Computed values

C14H18Br2N2Pd in P-1 by r2SCAN+rVV10 → effective mass of holes at 5° to the a-axis 3.5 m₀, hole mass m_h at 25 degrees from [101] 12 m₀
ScTi2O5 in Cc by HSE06 → computed direct band gap 1.54 eV
CuNiMn2N in P4/mmm by r2SCAN → spectral position of the reflectivity minimum 730 nm, reflectance at the dip 41 %
YbOCl in R-3m by r2SCAN+rVV10 → magnetic moment per atom 0.33 μB per atom; vs measured: saturation moment per atom = 0.5667 μB (layered trigonal R-3m, single crystal, in a saturating field, in the basal plane, 1.8 K, vibrating sample magnetometry)